{"formula": "LuZn2SbSO5", "sg": "P1", "xc": "r²SCAN+D3(BJ)", "mean clamped-ion dielectric constant": 4.743, "zero-frequency electronic refractive index (directional average)": 2.178}
{"formula": "Ga4HfPt2Zr", "sg": "Amm2", "xc": "r2SCAN", "mean nearest-neighbour (NN) distance of hafnium for a coordination number of 17 [Å]": 3.144}
{"formula": "hexagonal-diamond germanium", "sg": "P6_3/mmc", "case": "+1.2% (11-20) biaxial strain", "xc": "PBEsol", "frequency of the lowest Γ-point optical mode (negative values denote imaginary frequencies) [1/cm]": 52.59}
{"formula": "La3P2S", "sg": "P-3m1", "xc": "HSE06", "computed VBM–CBM gap [eV]": 0.0}
{"formula": "Cd2Mg2STe3", "sg": "Amm2", "xc": "r2SCAN", "formation energy per atom [eV per atom]": -0.9}
{"formula": "ZnZr3", "sg": "Pmmm", "xc": "PBEsol", "remark": "doubtful", "⟨vF⟩ [10⁵ m/s]": 2.823}
{"formula": "lead dioxide (PbO2)", "sg": "I4_1/amd", "case": "-3% (100) biaxial strain", "measured": "unstrained PbO2 (P42/mnm): highest zone-centre phonon = 653 cm⁻¹ (Raman)", "xc": "r2SCAN", "remark": "without LO-TO splitting", "highest phonon wavenumber at q = 0 (without LO–TO splitting) [1/cm]": 708}
{"formula": "manganese (Mn)", "sg": "R-3m", "case": "+1% (0001) biaxial strain", "xc": "PBEsol", "near-Fermi-level density of states (DOS, window half-width ≈ 0.2 eV) [states/eV per atom]": 1.420, "⟨vF⟩ [10⁵ m/s]": 2.863, "E_strained − E_unstrained [meV/atom]": 3.858, "mean biaxial stress (tension positive) [GPa]": 5.867}
{"formula": "La2O6PbSn", "sg": "R-3", "xc": "PET-OMAD-S (machine-learned potential)", "remark": "without LO-TO splitting", "highest phonon wavenumber at q = 0 (without LO–TO splitting) [1/cm]": 555}
{"formula": "CuGeMn2", "sg": "P4/mmm", "xc": "PBEsol", "near-Fermi-level density of states (DOS, window half-width ≈ 0.2 eV) [states/eV per atom]": 0.477, "⟨vF⟩ [10⁵ m/s]": 3.488, "spin polarization near EF [%]": -18.10, "G_VRH [GPa]": 84.59, "VRH-averaged elastic modulus E [GPa]": 217.9, "elastic tensor component C11 [GPa]": 243.2}
{"formula": "GeRuZn2", "sg": "P6_3/mmc", "xc": "HSE06", "volume [Å³/atom]": 15}
{"formula": "Ag2CsKS4Zr", "sg": "P2", "xc": "mTASK", "computed VBM–CBM gap [eV]": 3.4}
{"formula": "antiperovskite CCo3Zn", "xc": "RPA@PBEsol", "remark": "doubtful: it includes the strain energy of another functional's geometry", "formation energy per atom [eV per atom]": 0.1}
{"formula": "CdCu2SeSnTe3", "sg": "Cm", "case": "uniaxial [010] strain of -3%", "xc": "r2SCAN", "remark": "without LO-TO splitting", "highest phonon wavenumber at q = 0 (without LO–TO splitting) [1/cm]": 204}
{"formula": "AsBa4BiPb2Sb2", "sg": "Pm", "xc": "PET-MAD-S 1.6 (machine-learned potential)", "volume [Å³/atom]": 41}
{"formula": "B2CdGeO6", "sg": "R-3", "xc": "GAM", "remark": "doubtful: it includes the strain energy of another functional's geometry", "formation energy per atom [eV per atom]": -1.7}
{"formula": "LaS2Sc", "sg": "R3m", "xc": "r2SCAN", "crystal density [g cm⁻³]": 4.748, "avg. NN distance rNN [Å]": 2.693, "unit-cell edge length a [Å]": 3.829, "c-axis lattice parameter [Å]": 20.49, "mean bond length between the Sc site and its 6 nearest neighbours [Å]": 2.643}
{"formula": "Ge2Nb2TiY", "sg": "P4mm", "case": "keeping the YScNb2Ge2 lattice", "xc": "BEEF-vdW", "near-Fermi-level density of states (DOS, window half-width ≈ 0.2 eV) [states/eV per atom]": 0.902}
{"formula": "Ba2I2O2Zn", "sg": "C2/m", "xc": "r2SCAN", "unit-cell edge length a [Å]": 12.20, "unit-cell edge length b [Å]": 4.400, "conventional unit-cell parameter β [deg]": 123.0, "mean bond length between the Ba site and its 3 nearest neighbours [Å]": 2.632}
{"formula": "Cu3HfTi2", "sg": "P-3m1", "xc": "r2SCAN", "magnetic moment per atom [Bohr magnetons per atom]": 0.5}
{"formula": "CN3RuTi3", "sg": "P4mm", "case": "keeping the Ti3NbCN3 lattice", "xc": "PBEsol", "near-Fermi-level density of states (DOS, window half-width ≈ 0.2 eV) [states/eV per atom]": 0.450}
{"formula": "Zr2TaRh", "sg": "P4/mmm", "xc": "LAK", "near-Fermi-level density of states (DOS, window half-width ≈ 0.2 eV) [states/eV per atom]": 0.725, "⟨vF⟩ [10⁵ m/s]": 4.351}
{"formula": "B3BiP2", "sg": "P3m1", "xc": "LDA", "computed VBM–CBM gap [eV]": 0.0}
{"formula": "GeO4Si", "sg": "I-4", "xc": "PBE0", "computed VBM–CBM gap [eV]": 7.6}